At the r²SCAN level, Be4HgS5 (I-4m2) (-2% uniaxial strain along [110]) shows a cell volume per atom of 16.2 Å³ per atom. At the GGA-PBEsol level, BiMo3 (Pm-3n) shows a cell volume per atom of 17.0 Å³ per atom. According to HSE, CdF6He2Hf (Fm-3m) has a cell volume per atom of 15.3 Å³ per atom. According to PET-MAD-S 1.6+D3(BJ) (machine-learned potential), CdSnSb2 (I-42d) (-2.4% biaxial strain in the (100) plane) has a cell volume per atom of 33.5 Å³ per atom. At the rigid-ion Morse (force field) level, CaO8Zn7 (P3m1) (+0.75% biaxial strain in the (10-10) plane) shows a cell volume per atom of 12.4 Å³ per atom. According to mBEEF, Li3Nb3FeOs2Sn3 (Imm2) has a cell volume per atom of 14.9 Å³ per atom. At the MACE-MPA-0 (machine-learned potential) level, BaGe2NiSn (I4mm) shows a cell volume per atom of 22.9 Å³ per atom. At the vdW-DF3-opt1 level, AuNiSn (I4/mmm) shows a cell volume per atom of 17.2 Å³ per atom. According to rVV10, MoSSe (Cm) (+1.5% biaxial strain in the (100) plane) has a cell volume per atom of 20.3 Å³ per atom. According to HSE, β-tin Ge (I41/amd) has a cell volume per atom of 18.6 Å³ per atom. Experimentally, Ge (Fd-3m) has a volume of 22.64 Å³/atom (298 K, diffraction). At the r²SCAN level, LiMgO3Tl (Imm2) shows a cell volume per atom of 11.1 Å³ per atom. At the DFT-LDA level, HfS4Sn (P-3m1) (+1.5% biaxial strain in the (0001) plane) shows a cell volume per atom of 21.7 Å³ per atom. According to PET-OMat-S (machine-learned potential), SrSiO3 (Pm-3m) has a cell volume per atom of 10.1 Å³ per atom. Experiment gives SrSiO3 (C2/c) a volume of 14.87 Å³/atom (293 K, diffraction). According to GGA-PBEsol, CaInMg (P4/nmm) (at 2 GPa) has a cell volume per atom of 25.9 Å³ per atom. At the GFN1-xTB (tight binding) level, AlGa2P3 (P3m1) shows a cell volume per atom of 22.1 Å³ per atom. According to TM, Ba2IrO4 (I4/mmm) has a cell volume per atom of 15.4 Å³ per atom. At the HSE level, MoNZr (P4/nmm) (at 8 GPa) shows a cell volume per atom of 12.9 Å³ per atom. At the GGA-PBEsol level, Co4NbTa4W2Zr (Amm2) (+0.75% biaxial strain in the (001) plane) shows a cell volume per atom of 15.1 Å³ per atom. According to PET-OMAD-S (machine-learned potential), MgZn2SeTe2 (P3m1) (+3.6% uniaxial strain along [0001]) has a cell volume per atom of 28.1 Å³ per atom. At the r²SCAN level, La3OY (Pm-3m) shows a cell volume per atom of 28.0 Å³ per atom. According to DFT-LDA, CuScSi (P6_3/mmc) (+1.6% biaxial strain in the (0001) plane) has a cell volume per atom of 15.3 Å³ per atom. At the PET-MAD-S 1.6 (machine-learned potential) level, ordered Mg0.5Zn0.5O (Cmmm) (-0.5% biaxial strain in the (001) plane) shows a cell volume per atom of 12.3 Å³ per atom. At the PET-OMat-S (machine-learned potential) level, CoHf4Mg (P4/mmm) shows a cell volume per atom of 20.3 Å³ per atom. At the GGA-PBEsol level, ordered CdS0.875Se0.125 (P3m1) shows a cell volume per atom of 25.1 Å³ per atom. At the HSE level, ScZr (Pmma) (1 + 1 superlattice) shows a cell volume per atom of 24.0 Å³ per atom. At the r2SCAN+rVV10 level, 1T-HfSe2 (P-3m1) (+0.75% biaxial strain in the (0001) plane) shows a cell volume per atom of 25.5 Å³ per atom. At the PBEsol+D3 level, ordered Mg0.5Hg0.5S0.75Se0.25 (P3m1) shows a cell volume per atom of 24.2 Å³ per atom. According to HISS, Be4Zn2S3Se3 (P3m1) has a cell volume per atom of 17.4 Å³ per atom. According to BEEF-vdW, Ti3Pt3PbSi2 (Imm2) has a cell volume per atom of 18.6 Å³ per atom. At the GGA-PBEsol level, Mo2CuRuNi2Ga2 (C222) shows a cell volume per atom of 13.0 Å³ per atom. According to GGA-PBEsol, SrMgS2O8 (R-3) (-1.5% biaxial strain in the (0001) plane) has a cell volume per atom of 11.5 Å³ per atom. At the GGA-PBEsol level, ordered Sn0.5Ge0.5O2 (P-42_1m) shows a cell volume per atom of 10.8 Å³ per atom.